Computed values

Within r2SCAN, Ti₃NbSi₂ in Cmme, orthorhombic is found to have a density of 5.178 g/cm3, an average nearest-neighbor distance of 2.582 Å, an a of 4.980 Å, a length of lattice vector b of 8.668 Å and a unit-cell edge length c of 8.697 Å.

Within HSE06, BiI3-type FeCl₃ (remark: not the ground state) is found to have a largest local spin magnetic moment μ_spin of 4.166 μ_B. Experimentally, FeCl3 (R-3) has an ordered moment of 4.3 μB (for Fe, 4.2 K, neutron diffraction).

Within vdW-DF3-opt1, In₆CN₂ in C2/m, monoclinic is found to have a V/N of 17.3 A^3/atom.

Within MACE-MPA-0 (machine-learned potential), Fe4Ni5 in I4/mmm (remark: doubtful: the cell is unstable against strain in DFT) is found to have an elastic stiffness c44 of 117.4 GPa, a polycrystalline Poisson's ratio ν (Hill average) of 0.312, a longitudinal wave speed cL in a polycrystal of 5.841 km s⁻¹, a vt (polycrystal) of 3.053 km s⁻¹ and an elastic Debye temperature θD of 451.4 K.